DFT results

1. ordered Ge$_{0.5}$Si$_{0.5}$O$_2$ (space group Cmmm), -1.5% biaxial strain parallel to (001): PBEsol volume 8.4 Å³ per atom
2. CsLiCrO$_3$ (space group Cmcm): PBE+U volume 17.0 Å³ per atom
3. fluorite-type Al$_2$Cu: LDA volume 15.2 Å³ per atom [observed: Al2Cu (I4/mcm): volume 14.96 Å³/atom (diffraction)]
4. Zr$_2$Ta$_5$C$_7$ (space group C2/m): MACE-MPA-0 (machine-learned potential) volume 11.6 Å³ per atom
5. SnCdO$_2$ (space group I4mm): MACE-MPA-0 (machine-learned potential) volume 18.8 Å³ per atom
6. Al5Ga3N8 (space group P-4): PBE volume 11.1 Å³ per atom
7. ordered In$_{0.25}$Ga$_{0.75}$Sb (space group Amm2), pressurized to 2 GPa: PBE+D3 volume 30.1 Å³ per atom
8. Ca$_3$CoVO$_6$ (space group C2/c): PBE+U volume 12.1 Å³ per atom
9. CuO (space group P4$_2$/mmc): PET-OMAD-S (machine-learned potential) volume 10.7 Å³ per atom [observed: CuO (C2/c): volume 10.13 Å³/atom (diffraction)]
10. Hf$_3$Pt (space group P6$_3$/mmc), pressurized to 5 GPa: PBE volume 19.3 Å³ per atom
11. CsW$_3$Cl$_9$ (space group P$\bar{3}$), -0.8% biaxial strain parallel to (0001): r2SCAN volume 26.4 Å³ per atom
12. RhO$_2$ (space group Fm$\bar{3}$m): LDA volume 9.3 Å³ per atom
13. HfZrTa2Si4 (space group Pmmm): PET-MAD-S 1.6 (machine-learned potential) volume 16.8 Å³ per atom
14. ZrSi5N8 (space group Pm), +3% biaxial strain in the (010) plane: PET-OMAD-S (machine-learned potential) volume 12.0 Å³ per atom
15. TiSiO$_4$ (space group F$\bar{4}$3m): PBEsol volume 20.5 Å³ per atom
16. AlBSb$_2$ (space group R3m), +2.25% biaxial strain parallel to (0001): PBEsol volume 24.3 Å³ per atom
17. HgSnSe3 (space group P3m1), +1.2% uniaxial strain along [11-20]: PBE+D3(BJ) volume 25.3 Å³ per atom
18. NaBiSSe (space group I4$_1$md): PBEsol volume 24.4 Å³ per atom
19. hcp Sn (space group P6$_3$/mmc): r2SCAN volume 27.0 Å³ per atom [observed: Sn (I41/amd): volume 27.06 Å³/atom (298 K, diffraction)]
20. CaCu$_2$O$_2$ (space group I4$_1$/amd): MACE-MPA-0 (machine-learned potential) volume 13.6 Å³ per atom
21. beta-NiZn (space group Pm-3m): PBE volume 12.1 Å³ per atom [observed: volume 12.30 Å³/atom (diffraction)]
22. cubic GeSe: PET-MAD-S 1.6 (machine-learned potential) volume 22.4 Å³ per atom [observed: GeSe (Pnma): volume 22.91 Å³/atom (diffraction)]
23. ordered W$_{0.5}$Mo$_{0.5}$C (space group Pmm2), ε_[010] = +1.6%, uniaxial: PBEsol volume 10.3 Å³ per atom
24. PbRu$_2$SnO$_6$ (space group P4/mmm), pressurized to 2 GPa: PBEsol volume 12.0 Å³ per atom
25. Zn2Al2O5 (space group P63/mmc): rigid-ion Morse (force field) volume 10.0 Å³ per atom
26. Ta3AlC2 (space group P63/mmc), +2% uniaxial strain along [0001]: r2SCAN volume 13.4 Å³ per atom [observed: unstrained Ta3AlC2 (P63/mmc): volume 13.32 Å³/atom (293 K, diffraction)]
27. MgAl2ZrO6 (space group R32), at 6 GPa: PBE volume 9.4 Å³ per atom
28. ilmenite-type CdTiO$_3$: SevenNet-l3i5 (machine-learned potential) volume 12.3 Å³ per atom [observed: volume 11.85 Å³/atom (diffraction)]
29. wurtzite CdTe (space group P63mc): Stillinger-Weber (force field) volume 34.0 Å³ per atom [observed: CdTe (F-43m): volume 34.01 Å³/atom (diffraction)]
30. TlYTe$_2$ (space group I4/mcm): rSCAN volume 36.0 Å³ per atom
31. fcc Hf: PET-OMat-S (machine-learned potential) volume 22.4 Å³ per atom [observed: Hf (P63/mmc): volume 22.38 Å³/atom (diffraction)]
32. ZrCo$_6$Ge$_3$Si$_3$ (space group P$\bar{6}$m2), pressurized to 1.5 GPa: r2SCAN volume 12.3 Å³ per atom